First-principles data

According to PBEsol+D3, monoclinic AgGaSeTe (space group Cc) (3 GPa) (remark: doubtful: this method may have relaxed the cell to another structure than the given one) has an atomic volume of 25 A^3/atom.
At the r2SCAN level, A15 Nb$_{3}$Rh shows an atomic volume of 17 A^3/atom. In experiments on it, the volume is 16.73 Å³/atom (diffraction).
According to PBEsol, tetragonal Ba$_{2}$ZrSnO$_{6}$ (space group I4/m) has an atomic volume of 14 A^3/atom.
According to PET-OMAD-S (machine-learned potential), hexagonal ordered ScTe$_{0.5}$Se$_{0.5}$ (space group P$\bar{6}$m2) (ε_[0001] = +1.5%, uniaxial) has an atomic volume of 22 A^3/atom.
At the MACE-MPA-0 (machine-learned potential) level, SrAs2 (space group P21/m) shows an atomic volume of 26 A^3/atom.
At the r2SCAN level, rhombohedral Zr$_{2}$SnN (space group R3m) shows an atomic volume of 17 A^3/atom.
According to HISS, cubic MgScPtZn (space group F$\bar{4}$3m) has an atomic volume of 17 A^3/atom.
According to PBEsol, tetragonal LaYCuZn (space group P4mm) has an atomic volume of 22 A^3/atom.
According to PBE0, hexagonal ScSH (space group P$\bar{6}$m2) has an atomic volume of 12 A^3/atom.
At the r2SCAN+D3(BJ) level, monoclinic Mg$_{3}$Pd$_{6}$Ag$_{2}$Au (space group C2/m) shows an atomic volume of 15 A^3/atom.
According to HSE06, trigonal Ag$_{2}$CrO$_{2}$ (space group P$\bar{3}$m1) has an atomic volume of 13 A^3/atom.
According to SevenNet-l3i5 (machine-learned potential), PtCu5 (space group P2/m) has an atomic volume of 12 A^3/atom.
At the Stillinger-Weber (force field) level, orthorhombic ordered CdS$_{0.75}$Se$_{0.25}$ (space group Amm2) shows an atomic volume of 26 A^3/atom.
At the mBEEF level, rhombohedral CdPb$_{3}$Se$_{3}$Te (space group R3m) shows an atomic volume of 35 A^3/atom.
At the PET-OMat-S (machine-learned potential) level, hexagonal ZrRuGa (space group P$\bar{6}$2m) shows an atomic volume of 17 A^3/atom.
At the B1WC level, Be4SeS3 (space group Amm2) shows an atomic volume of 15 A^3/atom.
According to LAK, AuMgCu2 (space group P4/mmm) has an atomic volume of 15 A^3/atom.
According to optB88-vdW, CsBaBr3 (space group I4/mcm) has an atomic volume of 45 A^3/atom.
At the PBEsol level, tetragonal Ba$_{2}$InO$_{3}$Cl (space group P4/nmm) shows an atomic volume of 19 A^3/atom.
According to rVV10, rhombohedral InSb$_{3}$Se$_{2}$Te$_{4}$ (space group R3m) has an atomic volume of 32 A^3/atom.
According to LDA, CrB-type VB has an atomic volume of 9 A^3/atom. When VB (Cmcm) is measured, the volume is 9.43 Å³/atom (diffraction).
According to PET-OMAD-S (machine-learned potential), Sc2BiTe (space group C2/m) has an atomic volume of 25 A^3/atom.
According to LDA, Na₂AgTlBr₃Cl₃ (space group P1, No. 1) has an atomic volume of 25 A^3/atom.
At the PET-MAD-S 1.6 (machine-learned potential) level, tetragonal ordered LaW$_{2}$Si$_{0.5}$Ge$_{1.5}$C (space group I4mm) (ε_[110] = +0.8%, uniaxial) shows an atomic volume of 17 A^3/atom.